Computed values

We ran HSE06 on LiCr2S4 in No. 227 and found that its calculated E_gap is 0.00 eV. When RbCaBr2Cl in No. 127 is calculated with r2SCAN+rVV10, the stiffness matrix element C11 is 33.4 GPa, the stiffness matrix element C12 is 19.7 GPa, the stiffness matrix element C13 is 17.1 GPa, the stiffness matrix element C33 is 59.3 GPa, the stiffness matrix element C44 is 10.0 GPa and the stiffness matrix element C66 is 18.7 GPa. We ran r2SCAN on TbCuS2 in No. 14 and found that its nearest-neighbour bond length d(Cu–S) is 2.30 Å and its nearest-neighbour bond length d(Tb–S) is 2.77 Å. We ran r2SCAN on Li2Sc2NpS6 in No. 12 and found that its nearest-neighbour bond length d(Sc–S) is 2.58 Å, its nearest-neighbour bond length d(Li–S) is 2.62 Å and its nearest-neighbour bond length d(Np–S) is 2.66 Å. We ran r2SCAN on PmHoO2Te in No. 11 and found that its enthalpy of formation is -3.25 eV per atom. We ran r2SCAN on SrAg2Al in R-3m and found that its average Bader volume of Sr is 21.6 Å3, its average Bader volume of Ag is 29.3 Å3 and its average Bader volume of Al is 18.6 Å3. We ran r2SCAN on CaLaPd5As2 in P4/mmm and found that its enthalpy of formation is -0.84 eV per atom. When La2IrPdP2 in P-6m2 is calculated with r2SCAN, the imaginary part of the interband dielectric function at 0.5 eV is 47, the imaginary part of the interband dielectric function at 0.75 eV is 27, the imaginary part of the interband dielectric function at 1 eV is 24, the imaginary part of the interband dielectric function at 1.25 eV is 19, the imaginary part of the interband dielectric function at 1.5 eV is 13 and the imaginary part of the interband dielectric function at 2 eV is 10. We ran r2SCAN+U on γ-CoV2O6 in P-1 and found that its magnetic moment is 0.33 Bohr magnetons per atom. As measured, it has a saturation moment per atom of 0.3222 μB (powder, in a saturating field, 2 K, magnetisation isotherm). We ran r2SCAN on Na3Ho3SnS8 in No. 166 (remark: 4f levels left out) and found that its E_hull is 20 meV/atom, its mass per unit volume is 4.42 g/cc and its formation energy per atom including spin-orbit coupling is -1.794 eV per atom. When monoclinic cesium tin chloride in No. 14 is calculated with r2SCAN+rVV10, the hole effective mass along a is 0.42 m₀, the m*h,b is 5.8 m₀ and the mh* (⊥ ab plane) is 8.8 m₀. We ran r2SCAN on La2Zn2In3 in No. 63 and found that its compression modulus is 61 GPa. When CaY5Ag4 in No. 123 is calculated with r2SCAN (remark: metallic, and in good metals electrons carry most of the heat), the K/μ is 2.09, the speed of sound (longitudinal) is 3.93 km/s, the transverse acoustic velocity is 2.12 km/s, the average sound velocity is 2.37 km/s, the Debye temperature is 236 K and the minimum lattice thermal conductivity is 0.51 W/mK. When Y2PdAu3 in No. 25 is calculated with r2SCAN, the reflectance at 450 nm is 38 %, the reflectance at 550 nm is 46 %, the reflectance at 633 nm is 52 % and the reflectance at 650 nm is 53 %. When NiRhPtGe in No. 69 is calculated with r2SCAN, the enthalpy of formation is -0.33 eV per atom. When Cs2Rb2RuO4 in No. 12 is calculated with r2SCAN, the electric field gradient Vzz at O is -1.92 ×10²¹ V/m², the (Vxx − Vyy)/Vzz at the O site is 0.23, the absolute value of the nuclear quadrupole coupling constant of oxygen is 1.19 MHz and the position of the highest-frequency peak in the oxygen NQR spectrum is 0.353 MHz.